Benchmark for La3V2N6 (I4/mmm)

Lattice constant a
- calculated, r2SCAN: 3.901 Å
- expt.: 3.905 Å (diffraction)

Volume
- calculated, PBEsol: 13.46 Å³/atom
- calculated, r2SCAN: 13.83 Å³/atom
- calculated, PET-MAD-S 1.6 (machine-learned potential): 13.75 Å³/atom
- calculated, PBE: 13.92 Å³/atom
- calculated, PET-OMat-S (machine-learned potential): 13.95 Å³/atom
- expt.: 14.01 Å³/atom (diffraction)

Lattice constant c
- calculated, r2SCAN: 19.99 Å
- expt.: 20.215 Å (diffraction)